Simulation summary

HSE06 predicts that chalcopyrite CuBS2 has a calculated minimum direct energy gap of 2.74 eV, a crystallographic density Dx of 4.06 g/cm3 and a ΔE vs. competing phases of -47 meV/atom. When CuBS2 (I-42d) is measured, the band gap is 3.61 eV (powder, UV-Vis diffuse reflectance).

r2SCAN predicts that Mg2HgCdS4 (I-42m, tetragonal) has a calculated minimum direct energy gap of 2.03 eV.

HSE06 gives RbAgCuVTe4 (Ama2) a calculated minimum direct energy gap of 1.27 eV and a bandgap calculated with spin–orbit coupling (SOC) of 1.11 eV.

HSE06 predicts that PdO2 (C2/m) has a calculated minimum direct energy gap of 2.42 eV.

HSE06 gives Bi2Se3 (bismuth(III) selenide) (P-31c, trigonal) a calculated minimum direct energy gap of 0.92 eV. In experiments on Bi2Se3 (R-3m), the band gap is 0.3 eV (298 K).

HSE06 predicts that LiBaPdAlS4 (I-4, tetragonal) has a calculated minimum direct energy gap of 1.49 eV, a bandgap calculated with spin–orbit coupling (SOC) of 1.48 eV, a crystallographic density Dx of 3.91 g/cm3 and a ΔE vs. competing phases of 76 meV/atom.

r2SCAN gives KNaIn2S4 (R-3m, rhombohedral) a calculated minimum direct energy gap of 2.63 eV.

HSE06 predicts that Cs2SiP2 (Ibam, orthorhombic) has a calculated minimum direct energy gap of 2.46 eV, a bandgap calculated with spin–orbit coupling (SOC) of 2.03 eV, a crystallographic density Dx of 3.51 g/cm3 and a ΔE vs. competing phases of -135 meV/atom.